Mg15ZnSn16As16P16 (C2) was studied in HSEsol, where its magnetization M equals 0.00 Bohr magnetons per atom.

MgPdZn2 (Fm-3m) was studied in r2SCAN+rVV10, where its average surface energy of the equilibrium crystal shape equals 1.25 J m-2, its equilibrium crystal shape (ECS) flatness equals 1, its elongation ratio of the Wulff shape equals 1, its Wadell sphericity of the Wulff polyhedron equals 0.98 and its E_f of a 5 nm nanoparticle equals -0.224 eV atom⁻¹.

β′-AgZn(211) surface was studied in DFT (r2SCAN), where its workfunction equals 4.25 eV.

Within DFT (r2SCAN), a neutral O vacancy in KV4O8 (I4/m) is found to have a M_tot(with vacancy) − M_tot(pristine) of 2 Bohr magnetons.

TeO3 (R-3c) was studied in r2SCAN+rVV10, where its cell volume per atom equals 11.3 Å³/atom. Experiment gives it a volume of 11.35 Å³/atom (diffraction).

Ba4Zr3TiO12 (P4/mmm) was studied in DFT (r2SCAN), where its rigidity modulus equals 104 GPa and its modulus of elasticity equals 258 GPa.

CdZnO2 (I-42d) was studied in hybrid DFT (HSE06), where its calculated direct band gap equals 1.45 eV and its calculated energy gap including spin-orbit interaction equals 1.45 eV.

Within hybrid DFT (HSE06), δ-Ce11O20 is found to have a calculated band gap E_g of 0.08 eV.

Ba3SrRu2O9 (C2/c) was studied in r2SCAN+rVV10, where its magnetization M equals 0.00 Bohr magnetons per atom.

Ca2AgAu2 (Immm) was studied in DFT (r2SCAN), where its bulk modulus equals 62 GPa.

Within DFT (r2SCAN), TaNbC(01-13) surface (P3m1) is found to have an E_surf of 3.04 J m-2.

PbTiO4 (P2/c) was studied in hybrid DFT (HSE06), where its formation energy equals -1.96 eV atom⁻¹.

Within HSE06+D3, wurtzite-derived Mg2SbN3 is found to have a cell volume per atom of 13.0 Å³/atom.

Within hybrid DFT (HSE06), AgBiW2O8 (C2/m) is found to have a calculated direct band gap of 4.08 eV, a ρ of 8.19 g cm⁻³ and a formation energy with respect to competing phases of -8 meV atom⁻¹.

Within r2SCAN+U, YCu2O4 (C2/c) is found to have a calculated direct band gap of 0.84 eV.

Ag2BeSiS4 (I-4) was studied in HSE06+D3, where its calculated direct band gap equals 3.56 eV, its ρ equals 4.31 g cm⁻³ and its formation energy with respect to competing phases equals -11 meV atom⁻¹.

Pd3Pb2Te (Cmcm) was studied in r2SCAN, harmonic, where its min ω_opt(Γ) (r2SCAN, < 0 if imaginary) equals 25 cm⁻¹, its largest vibrational wavenumber at the Brillouin-zone centre (r2SCAN, LO shift omitted) equals 183 cm⁻¹, its lowest phonon frequency at cell-doubling wave vectors from r2SCAN (negative values denote imaginary modes) equals 23 cm⁻¹, its max. imag. phonon freq. (r2SCAN, listed as negative, 0 if none) equals 0 cm⁻¹, its highest r2SCAN phonon frequency equals 184 cm⁻¹ and its average phonon frequency (r2SCAN) equals 94 cm⁻¹.

Cu2CdSnTe2S2 (Fmm2) was studied in r2SCAN+rVV10, where its rigidity modulus equals 21 GPa and its modulus of elasticity equals 57 GPa.

Within DFT (r2SCAN), YMn4Si2 (Cmmm) is found to have a rigidity modulus of 80 GPa and a modulus of elasticity of 188 GPa.

Within DFT (r2SCAN), Ti4SiN2 (Cmcm) is found to have a bulk modulus of 206 GPa.

Within DFT (r2SCAN), an O_i center in La4Co3FeO12 (P-1) is found to have a binding energy E_b of one inserted O atom of -1.47 eV, a partial atomic volume of a single added O atom of 11.8 Å3, an O-induced change in net cell magnetic moment (one atom added) of 0.00 Bohr magnetons and a magnitude of the volume change on inserting one O atom of 11.82 Å3.

Na2MgAlF7 weberite was studied in r2SCAN+rVV10, where its formation energy equals -3.61 eV atom⁻¹.

Within DFT (r2SCAN), Hf5BN4 (I4/m) (remark: −0.48 eV on another face) is found to have a r2SCAN-calculated hydrogen adsorption energy ΔE_H of -0.20 eV.

Ba3Ho4O9 (R32) was studied in DFT (r2SCAN) (remark: 4f levels left out), where its calculated band gap E_g equals 3.83 eV.